Q: What does PET-OMAD-S (machine-learned potential) give for Hf3ZrRu4 (Fmmm)?
A: The ΔEf is -0.74 eV per atom.

Task: estimate the GGA-PBEsol result for orthorhombic CdS3Zn2 (Cmc21) (remark: without LO-TO splitting).
Answer: highest Γ-point phonon frequency 330 cm-1

Experimentally, C2H2N6O4 (P21/c) at ambient pressure has a volume of 11.47 Å³/atom (293 K, diffraction).
Task: estimate the r²SCAN+D3(BJ) result for monoclinic C2H2N6O4 (P21/c) (2 GPa).
Answer: mean atomic volume 9.9 Å^3/atom

Q: What does optB88-vdW give for trigonal S2Se2Te2Zr3 (P3m1) (using the Mo3S2Se2Te2 cell parameters)?
A: The N(E) within ~0.2 eV of EF is 0.605 states/eV per atom.

Task: estimate the r²SCAN result for CsMnFeO6 (P-31m) (on the lattice of CsMnOsO6) (remark: doubtful).
Answer: net magnetization 0.44 μB/atom

Task: estimate the r²SCAN result for Rb2Sb2TeSe3 (P1).
Answer: mass per unit volume 4.143 g/cm3, avg. NN distance rNN 2.820 Å, unit-cell edge length a 6.847 Å, lattice constant b 7.180 Å, c-axis length 7.374 Å and average distance from the Te site to its first coordination shell 2.812 Å

Q: What does TPSS give for KAu2P (I-42d) (-0.75% biaxial strain in the (001) plane) (remark: doubtful)?
A: The total energy per atom referenced to zero strain is 0.292 meV/atom and the average in-plane stress (σxx + σyy)/2 (tensile > 0) is -0.187 GPa.

Task: estimate the GGA-PBEsol result for B20 cobalt monosilicide (+1% axial strain in the [111] direction).
Answer: mean atomic volume 10.6 Å^3/atom

Q: What does GGA-PBEsol give for tetragonal Co4PSi3Y2 (P4mm) (-1% axial strain in the [110] direction)?
A: The net magnetization is 0.06 μB/atom.

Task: estimate the DFT-LDA result for tetragonal Ga2SeSi (I-42d) (under +1.5% shear between [100] and [001]).
Answer: calculated Eg 0.78 eV

Task: estimate the HSE result for trigonal Cd3SSnTe3 (P3m1) ((11-20) biaxial strain, ε = -0.8%).
Answer: unit-cell edge length a 4.703 Å, c-axis length 13.99 Å, mass per unit volume 5.352 g/cm3, avg. NN distance rNN 2.762 Å, distance from sulfur to the closest atom in its first coordination shell 2.557 Å and largest S–ligand distance in the first coordination shell 2.733 Å

Task: estimate the DFT-LDA result for monoclinic Al5Co2CuPtRu (Cm).
Answer: N(E) within ~0.2 eV of EF 0.588 states/eV per atom